MgZn3O4 (P3m1, No. 156), under biaxial strain of +2.4% in the (11-20) plane by GW (G0W0@PBEsol) => calculated bandgap 2.3 eV; vs observed: Mg0.25Zn0.75O (alloy, wurtzite, P63mc): band gap 3.8 eV (film, 300 K, optical absorption)
Pb2SnTiO6 (P4/mmm, No. 123), pressure: 6 GPa by PBEsol (remark: doubtful) => electron band mass 0.68 m_0
Al5P4As (Imm2, No. 44), -2% uniaxial deformation along [100] by PBEsol => lowest ω_opt(Γ) (< 0 if imaginary) 83.99 cm^-1
YAlBN3 (P3m1, No. 156) by GW (G0W0@PBE) => calculated Eg (direct) 2.787 eV
Co3InN (Pm-3m, No. 221), +1% uniaxial deformation along [111] by RPBE => magnetic moment 0.6 μ_B/atom
WMoS4 (P-6m2, No. 187), under biaxial strain of +1% in the (0001) plane by r2SCAN+rVV10 => mean atomic volume 18 Å3/atom
TaRuCoAl (P4mm, No. 99) by PET-OMat-S (machine-learned potential) => stiffness matrix element C44 85.92 GPa, ν_VRH 0.317, polycrystalline P-wave velocity 5.348 km/s, polycrystalline transverse sound velocity 2.766 km/s, ΘD (elastic) 381.8 K
W2Mo3N5 (P-6m2, No. 187), under biaxial strain of +0.8% in the (0001) plane by PBEsol => ε⊥ (normal to the (0001) plane) -0.538 %
PbSnTe2 (P4/mmm, No. 123), under uniaxial strain of +2.4% in the [001] direction, other dimensions fixed by PET-OMat-S (machine-learned potential) => E_strain 5.428 meV atom⁻¹, uniaxial normal stress (compression negative) 1.996 GPa
iridium dioxide (Fm-3m, No. 225), cell parameters taken from HfO2 by PBE => near-Fermi-level density of states (DOS, window half-width ≈ 0.2 eV) 0.471 states/eV per atom, average vF 4.668 10⁵ m/s, stiffness matrix element C11 386.0 GPa, stiffness matrix element C12 108.0 GPa, stiffness matrix element C44 -23.94 GPa, max. atomic spin moment ms 0.000 Bohr magnetons
NbMoO5 (I4mm, No. 107) by PBEsol => E_form -2.2 eV/atom
SrAl2TiO6 (R32, No. 155), pressure: 6 GPa by r2SCAN => mean atomic volume 10 Å3/atom
Sc5AlN6 (P-3m1, No. 164) by MACE-MPA-0 (machine-learned potential) => E_form -1.8 eV/atom
CoNi3Si4 (R3, No. 146) by PBE => near-Fermi-level density of states (DOS, window half-width ≈ 0.2 eV) 0.269 states/eV per atom
BaCo2As2O8 (R-3, No. 148) by PBE+U => magnetic moment 0.5 μ_B/atom
IrHf2NbO8 (Cmm2) by HSE06@PBE => calculated Eg (direct) 2.423 eV
magnesia, +1.5% uniaxial deformation along [110] by GLLB-SC => hole eff. mass (directional harmonic avg.) 1.179 m_0
TaNb2N3 (P-3m1, No. 164), pressure: 10 GPa by PBEsol => near-Fermi-level density of states (DOS, window half-width ≈ 0.2 eV) 0.432 states/eV per atom
SnGeSi8C10 (R3m, No. 160) by PBEsol => electron band mass 0.44 m_0
GaAl6As6Sb (R3m, No. 160), under biaxial strain of -1% in the (0001) plane by PET-OMat-S+D3(BJ) (machine-learned potential) => mean atomic volume 23 Å3/atom
NiI2 (C2/m) by rVV10 => mean atomic volume 30 Å3/atom
zirconium ditelluride (P-3m1, No. 164), +3% equibiaxial strain in (0001), other strain components zero by PBE+D3(BJ) => average distance from each atom to its closest neighbor 2.910 Å, minimum first-shell coordination distance d_min of Zr 2.910 Å, d_max from Zr to its first coordination shell 2.910 Å
GaAl (C2/m, No. 12) by r2SCAN => minimum first-shell coordination distance d_min of Al 2.799 Å, d_max from Al to its first coordination shell 2.981 Å
GeSb2STe3, sheet by r2SCAN => electron band mass 0.18 m_0
SnSi7C8 (P3m1, No. 156) by PBEsol => hole eff. mass (directional harmonic avg.) 0.611 m_0, Hill-averaged shear modulus GH 162.4 GPa, Young's modulus (Voigt–Reuss–Hill average) 386.1 GPa, stiffness matrix element C11 447.2 GPa, stiffness matrix element C12 106.7 GPa
TaCo3 (R-3m, No. 166), +2.4% equibiaxial strain in (0001), other strain components zero by PBEsol => average distance from each atom to its closest neighbor 2.491 Å, minimum first-shell coordination distance d_min of Ta 2.561 Å, d_max from Ta to its first coordination shell 2.609 Å
GeSi2O6 (C2, No. 5), under biaxial strain of -1% in the (001) plane by HSE06 => calculated Eg (direct) 6.998 eV
Ge3Si3N8 (Pm, No. 6) by PBE => mean atomic volume 12 Å3/atom
MgPbO2 (P4/nmm, No. 129), -0.8% uniaxial deformation along [001] by PBEsol => unit-cell parameter a 3.980 Å, unit-cell parameter c 9.031 Å, ρ 6.117 g/cm3, average distance from each atom to its closest neighbor 2.155 Å, minimum first-shell coordination distance d_min of Mg 1.991 Å, d_max from Mg to its first coordination shell 1.991 Å
TiFePd (Imma) by PBE (remark: doubtful) => near-Fermi-level density of states (DOS, window half-width ≈ 0.2 eV) 1.093 states/eV per atom, spin polarisation in the vicinity of the Fermi level -36.14 %, max. atomic spin moment ms 2.353 Bohr magnetons
Li2SrTaNbO7 (Cmmm, No. 65) by SevenNet-l3i5 (machine-learned potential) => mean atomic volume 12 Å3/atom
Sb4S3Te3 (C2/m, No. 12), pressure: 3 GPa by r2SCAN+D3(BJ) => unit-cell parameter a 19.80 Å, lattice constant b 4.022 Å, unit-cell parameter c 6.806 Å, ρ 5.941 g/cm3, average distance from each atom to its closest neighbor 2.738 Å